Within PET-OMat-S (machine-learned potential), Li2NiIn in F-43m is found to have a speed of sound (longitudinal, polycrystalline) of 4.158 km/s, a polycrystalline transverse sound velocity of 2.203 km/s and a Debye temperature from elastic constants of 298.5 K.
Cr3Hf2Ta3C8 in P2/m was studied in PET-OMat-S (machine-learned potential), where its K0 equals 247 GPa.
Within r²SCAN, Co7Ni2Cu in P3m1 (external pressure of 8 GPa) is found to have a calculated electronic band gap of 0.00 eV.
Within MS2, Nb2SSi in P63/mmc is found to have a calculated electronic band gap of 0.00 eV.
Within M06-SX, CaAu4In2 in I4/mmm (-3% biaxial strain in the (100) plane, other dimensions held) is found to have a calculated electronic band gap of 0.00 eV.
Rb2HCl in P4/mmm was studied in PET-OMAD-S (machine-learned potential), where its K0 equals 14 GPa.
Within GGA-PBEsol, CaCo3CuB in P6/mmm (ε_biax = +1.5% in the (0001) plane) is found to have a total magnetic moment per atom of 0.42 μ_B/atom.
Zn6SSeTe4 in P3m1 was studied in MACE-MPA-0 (machine-learned potential), where its V/N equals 27.3 Å3/atom.
ordered Fe2Si1.5Ge1.5 in C222 was studied in r²SCAN (remark: doubtful: the gap is so narrow that the bands may be inverted), where its CBM effective mass equals 2.54 m0.
Within vdW-DF, RuIr in P-3m1 (ε_biax = -2% in the (0001) plane) is found to have an average Fermi velocity of 4.924 10⁵ m/s, a total energy per atom referenced to zero strain of 21.25 meV/atom and an avg. in-plane stress (+ = tension) of -12.56 GPa.
Al6Te2Se3S in P3m1 (ε_biax = +1% in the (0001) plane) was studied in GLLB-SC, where its direction-averaged hole mass mh (harmonic mean) equals 0.365 m0.
Within r²SCAN, ScBiRu2O6 in C2/m is found to have a calculated electronic band gap of 0.00 eV.
Within r²SCAN+rVV10, S (elemental sulfur) in R-3 (external pressure of 1.5 GPa) is found to have a direction-averaged hole mass mh (harmonic mean) of 2.031 m0.
K3Ag3SbAs in R3m (external pressure of 6 GPa) was studied in evGW0@PBEsol, where its E_onset (α = 10 μm⁻¹) equals 1.981 eV, its spectral reflectance at 589 nm equals 37.77 %, its index of refraction at 589 nm equals 4.065, its Im(ñ) at 589 nm equals 0.690, its index of refraction at 193 nm equals 1.195 and its Im(ñ) at 193 nm equals 1.443.
ScIrCoSn in F-43m was studied in r²SCAN, where its Debye temperature from elastic constants equals 347.3 K.
YAu in Cmcm was studied in r²SCAN+SOC, where its DOS within ~0.2 eV of EF equals 0.658 states/eV per atom and its average Fermi velocity equals 3.548 10⁵ m/s.
Within HSE06+D3, C6H4Br2S in P21/c is found to have a V/N of 15.0 Å3/atom. When C6H4Br2S (P21/c) is measured, the volume is 14.62 Å³/atom (173 K, diffraction).
TaCo2 in Fd-3m was studied in r²SCAN (remark: doubtful), where its V/N equals 12.8 Å3/atom. Experiment gives it a volume of 12.59 Å³/atom (diffraction).
Within PET-OMAD-S (machine-learned potential), ordered In0.25Al0.75N in R3m is found to have a Voigt–Reuss–Hill shear modulus of 91.61 GPa, a Hill-averaged Young's modulus of 233.9 GPa, a C11 of 313.7 GPa, a C12 of 110.5 GPa, a C13 of 84.66 GPa and a C33 of 388.6 GPa.
Within LDA, CsHI2 in I4/mcm (uniaxial strain ∥ [100]: -1%) is found to have a direction-averaged hole mass mh (harmonic mean) of 0.805 m0, a total energy per atom referenced to zero strain of 0.156 meV/atom and a uniaxial stress (tension positive) of -0.123 GPa.
Co4NiVS8 in R3m (ε_biax = +1% in the (0001) plane) was studied in r²SCAN, where its εzz (z normal to the (0001) plane) equals -0.757 %.
Within rev-vdW-DF2, BiZnPTe in R-3m is found to have a calculated lowest direct band-gap energy E_dir of 0.383 eV.
LaCuNb2O7Br in P4/mmm was studied in PBEsol+DMFT, where its calculated electronic band gap equals 0.64 eV.
Within HSE, CuNiO2 in C2/m (ferromagnetic alignment) (remark: doubtful) is found to have a calculated electronic band gap of 1.83 eV. When CuNiO2 (phase not stated) is measured, the band gap is 2.4 eV (sol-gel film on p-Si).